DFT results

Formula, Space group, System, measured, Functional, Remark, Result
KTaS3, Cc, -, -, DFT-HSE06, -, calculated min. direct gap 1.79 eV; ρ 3.64 g cm⁻³
fluorite-type AuGa2, -, -, -, DFT-r2SCAN, -, ρ 9.85 g cm⁻³; E_hull (compound itself excluded from the hull) -79 meV atom⁻¹; atomisation energy per atom 3.26 eV per atom; density of states at the Fermi level 0.28 per eV per atom
CuMn2GaTe4, I-42m, -, -, r²SCAN+rVV10, -, formation energy per atom -0.41 eV per atom
NaLuO2, R-3m, -, -, "PBEsol ΔSCF, scaled to measurement", -, estimated position of the lowest-energy 4f–5d absorption of trivalent cerium 2.74 eV
perovskite-type CdVO3, -, -, -, a study of an altermagnet's splitting in HSE06 (with r²SCAN+U's k-mesh correction), from a coarse k-mesh, mean AM spin splitting at the HSE06 level 0.026 eV
FeCr2Br6, Cc, -, -, r²SCAN+U+rVV10, -, ρ 4.54 g cm⁻³
ZrCrSi, Pnma, -, -, DFT-r2SCAN, -, average volume per atom 16.4 Å3/atom
Ba(OH)2·H2O, Imm2, -, Ba(OH)2(H2O) (phase not stated): density 3.743 g/cm³ (298 K), r²SCAN+rVV10, -, ρ 3.82 g cm⁻³; E_hull (compound itself excluded from the hull) 41 meV atom⁻¹; atomisation energy per atom 4.13 eV per atom
NaAc3SnS7, P6_3, -, -, r²SCANh, -, calculated min. direct gap 3.44 eV; bandgap calculated with spin–orbit coupling (SOC) 3.25 eV; ρ 5.63 g cm⁻³; E_hull (compound itself excluded from the hull) -27 meV atom⁻¹
MgZr6I12, R-3, -, -, r²SCAN+D3, -, net spin moment 0.00 μB/atom
Nd3GaO6, Cmc2_1, -, -, DFT-HSE06, -, formation energy per atom -3.14 eV per atom
KMn2Se2, Fmmm, -, -, DFT-r2SCAN, -, net spin moment 0.00 μB/atom
Cs3Pt3In, C2/m, -, -, DFT-PBE, -, average volume per atom 36.3 Å3/atom
CsNaSn2, P2_1/c, -, -, DFT-r2SCAN, -, formation energy per atom -0.33 eV per atom
Nb2N3, Pnma, -, -, DFT-PBEsol, -, net spin moment 0.00 μB/atom
KPtBi, P63/mmc, no spin, -, DFT-HSE06, -, ρ 7.47 g cm⁻³